DFT results

FeNi3 (space group Fm-3m) / MEAM (force field) (remark: doubtful: the cell and its end members may not have kept one structure) / ΔE_mix vs. Im-3m Fe and Im-3m Ni: -47.14 meV atom⁻¹
In6AlGaP8 (space group Pm) / MACE-MPA-0 (machine-learned potential) / bulk elastic modulus: 71 GPa
MnCu(10-10) surface (space group R-3m), 4.9 Å slab / PET-MAD-S 1.6 (machine-learned potential) / surface energy: 2.40 J/m^2
wurtzite CdTe(10-10) surface, 4.0 Å slab / RPBE+D3 / EA: 3.36 eV [measured: CdTe (F-43m): electron affinity = 4.28 eV]